Tb2Ti2O7 (Fd-3m): calculated and measured properties

### Bulk modulus
| source | value | notes |
|---|---|---|
| hybrid DFT (HSE06) | 209 GPa | calculated |
| DFT (r2SCAN) | 207 GPa | calculated |
| measured | 206.3 GPa | single crystal, 300 K, resonant ultrasound spectroscopy |
| measured | 199 GPa | high-pressure X-ray diffraction |

### C11
| source | value | notes |
|---|---|---|
| DFT (r2SCAN) | 364 GPa | calculated |
| measured | 349.7 GPa | single crystal, 300 K, resonant ultrasound spectroscopy |